First-principles data

Formula & Space group & System & Theory & Result & experimental value \\
\hline
Ag₂S (silver sulfide) & No. 63 & - & evGW0@r²SCAN & calculated minimum direct band gap 1.933 eV & Ag2S (P21/c): band gap 0.9 eV (300 K) \\
Bi2Ti4O11 & C2/m & +1% biaxial strain in the (001) plane & HSE06 hybrid DFT & calculated minimum direct band gap 3.984 eV; E(ε) − E(0) 2.104 meV/atom; direction-averaged in-plane stress σip (positive for tension) 2.768 GPa & - \\
ScIn₃Se₆ & No. 146 & constrained to the ScIn₃S₆ lattice & HSE06 hybrid DFT & calculated minimum direct band gap 2.026 eV & - \\
In₂AlAsSb₂ & No. 119 & - & HSE06 hybrid DFT & calculated minimum direct band gap 0.734 eV & - \\
ordered Cd₀.₁₂₅Zn₀.₈₇₅Se₀.₂₅Te₀.₇₅ & No. 25 & (010) biaxial strain, ε = -0.8% & HSEsol & calculated minimum direct band gap 1.769 eV & - \\
alpha-Zn2V2O7 & C2/c & +2.25% shear strain between [010] and [100] & optB88-vdW & calculated minimum direct band gap 2.548 eV & - \\
In₂Al₃GaAs₄P₂ & No. 8 & at 3 GPa & evGW@r²SCAN & calculated minimum direct band gap 1.654 eV & - \\
ordered Mg₀.₂₅Cd₀.₇₅Te & No. 156 & - & evGW0@r²SCAN & calculated minimum direct band gap 2.145 eV & - \\
TiSnPtS₆ & No. 156 & - & r²SCAN+D3(BJ) & calculated minimum direct band gap 0.637 eV & - \\
LiAgSe & No. 67 & - & DSH & calculated minimum direct band gap 3.690 eV & - \\
CsInCl₂ & No. 166 & - & HSE06 hybrid DFT & calculated minimum direct band gap 4.017 eV & - \\
Te₂Se & No. 160 & +2.4% biaxial strain in (0001), no Poisson relaxation & GW (G0W0@HSE06) & calculated minimum direct band gap 0.947 eV & - \\
Ga2Te5 & I4/m & +1.5% uniaxial strain along [100] & HSE12 & calculated minimum direct band gap 1.961 eV; E(ε) − E(0) 0.836 meV/atom; axial stress under uniaxial loading (tensile positive) 0.528 GPa & Ga2Te5 (I4/m): smallest direct gap 1.36 eV (film, optical absorption corrected for scattering) \\
Pb₃MgSe₂Te₂ & No. 160 & +2% biaxial strain in (101̄0), no Poisson relaxation & mTASK & calculated minimum direct band gap 2.012 eV & - \\
tetradymite-type Bi2Te2Se & R-3m & +1.8% shear strain between [11-20] and [1-100] & r²SCAN+D3(BJ) & calculated minimum direct band gap 0.527 eV & unstrained Bi2Te2Se (tetradymite, rhombohedral, R-3m): band gap 0.26 eV (powder, 300 K, diffuse reflectance FT-IR) \\
rock-salt ZnO & Fm-3m & +1.5% uniaxial strain along [001] & GW (G0W0@HSE06) & calculated minimum direct band gap 4.268 eV & unstrained ZnO (P63mc): band gap 3.37 eV (300 K) \\
LuAgSe₂ & No. 10 & - & DFT-LDA & calculated minimum direct band gap 1.090 eV & - \\
YSc₆InN₈ & No. 65 & - & GW (G0W0@HSE06) & calculated minimum direct band gap 1.589 eV & - \\
ordered Hf₀.₅Zr₀.₅GeO₄ & No. 8 & at 20 GPa & r²SCANh+SOC & calculated minimum direct band gap 5.856 eV & - \\
HfZrSnS₆ & No. 8 & - & HSE06+D3(BJ) & calculated minimum direct band gap 1.884 eV & - \\
BaSr3H4P4 & Imm2 & - & r2SCAN meta-GGA & calculated minimum direct band gap 1.493 eV & - \\
NaSbOCl4 & C2/m & - & DD-r²SCANH+SOC & calculated minimum direct band gap 3.715 eV & - \\
Sr₂AlAsO₆ & No. 225 & uniaxial strain ∥ [111]: +1% & TASK & calculated minimum direct band gap 2.995 eV & - \\
InAl3Se4 & P63mc & at 3 GPa & HSE06+D3(BJ) & calculated minimum direct band gap 2.635 eV & - \\
ordered Ba₀.₅Sr₀.₅Te & No. 160 & constrained to the BaCaTe₂ lattice & MGGAC & calculated minimum direct band gap 2.901 eV & - \\
zinc-blende AlAs & F-43m & +1.5% uniaxial strain along [110] & r2SCAN meta-GGA & calculated minimum direct band gap 2.508 eV & unstrained AlAs (F-43m): smallest direct gap 2.9 eV (300 K) \\
FrAu₃S₂ & No. 164 & - & GGA-PBEsol & calculated minimum direct band gap 2.026 eV & - \\
MgBr₂ (magnesium bromide) & No. 166 & constrained to the MgCl₂ lattice & HSEsol & calculated minimum direct band gap 5.965 eV & unstrained MgBr2 (P-3m1): band gap 8.2 eV \\
MgCdZnO₃ & No. 156 & (0001) biaxial strain, ε = -1.5% & B1WC & calculated minimum direct band gap 1.801 eV & - \\
Ga₂GeSe & No. 122 & - & TASK & calculated minimum direct band gap 1.332 eV & - \\
AgP2 & P21/c & - & GGA-PBEsol & calculated minimum direct band gap 0.627 eV & - \\
Na2Ga2OSe3 & C2 & -1% uniaxial strain along [010] & HSE06 hybrid DFT & calculated minimum direct band gap 3.017 eV & - \\